Within vdW-DF-cx, jeppeite (K2Ti6O13) [C2/m] is found to have a formation enthalpy of -3.06 eV atom⁻¹.
Experimentally, KIO4 (I41/a) has a volume of 17.49 Å³/atom (diffraction). Within r2SCAN0, potassium periodate [I41/a] is found to have a volume per atom of 16.9 Å³ per atom.
Experiment gives Cr2ZnSe4 (Fd-3m) an ordered moment of 3.04 μB (for Cr, 1.5 K, powder neutron diffraction). spinel Cr2ZnSe4 was studied in RPBE, where its Cr spin magnetic moment ms equals 2.89 Bohr magnetons.
Measurements on IrAs2 (P21/c) find a = 6.055, b = 6.072, c = 6.159 Å (powder, on the paper's own axes). Within DFT-HSE06, iridarsenite (IrAs2) [P21/c] is found to have a length of lattice vector a of 6.051 Å, a b-axis length of 6.075 Å, a c lattice constant of 6.155 Å and an angle β between lattice vectors a and c of 113.04 deg.
In the lab, Li2Se (Fm-3m) shows a formation enthalpy of -442.3 kJ/mol (calorimetry). antifluorite lithium selenide (structure from r2SCAN relaxation) was studied in RPA, where its formation enthalpy equals -1.46 eV atom⁻¹.
Within r2SCAN+rVV10, α-tin(II) selenide is found to have a second-order elastic constant C33 of 34.7 GPa, a second-order elastic constant C44 of 35.8 GPa and a second-order elastic constant C66 of 18.7 GPa.
Experimentally, PdTi (Pmma) has a = 4.56 Å (powder, X-ray diffraction, on the paper's own axes). Within DFT-PBEsol, B19 PdTi [Pmma] is found to have a length of lattice vector a of 4.529 Å, a b-axis length of 2.755 Å and a c lattice constant of 4.838 Å.
When GaYBa2Te5 (Cmc21) is measured, the volume is 34.73 Å³/atom (153 K, diffraction). Within rev-vdW-DF2, GaYBa2Te5 [Cmc21] is found to have a volume per atom of 35.1 Å³ per atom.
Experiment gives CaMn2O4 (Pbcm) an ordered moment of 3.6 μB (orthorhombic, for Mn, 4.2 K). CaMn2O4 [Pbcm] was studied in SCAN, where its Mn spin magnetic moment ms equals 3.15 Bohr magnetons.
Measurements on MnS (Fm-3m) find a formation enthalpy of -51.15 kcal/mol (alabandite, 298 K). alpha-MnS [Fm-3m] was studied in DFT-PBEsol, where its formation enthalpy equals -0.51 eV atom⁻¹.
Within r2SCAN+rVV10, MgZn2-type Mn2Hf (remark: in its own antiferromagnetic order) is found to have a magnetic moment per atom of 0.00 μB per atom.
Measurements on Nb3Al (Pm-3n) find a = 5.187 Å (Cr3Si type). Within DFT-HSE06, A15 triniobium aluminide is found to have a length of lattice vector a of 5.167 Å.
When CaCO3 (R-3c) is measured, a = 4.99, c = 17 Å (calcite). Within PBE0, calcite calcium carbonate [R-3c] is found to have a length of lattice vector a of 5.002 Å and a c lattice constant of 17.146 Å.
Ba2YCu4O8 [Cmmm] was studied in B3LYP, where its Cu spin magnetic moment ms equals 0.63 Bohr magnetons.
Experimentally, CoSb2O6 (P42/mnm) has an ordered moment of 3.3 μB (powder, for Co, neutron diffraction). Within RPBE, CoSb2O6 [P42/mnm] is found to have a Co spin magnetic moment ms of 2.52 Bohr magnetons.
As measured, YTaO4 (P2/c) has a volume of 12.22 Å³/atom (diffraction). Within DFT-PBEsol, M'-yttrium tantalate is found to have a volume per atom of 12.1 Å³ per atom.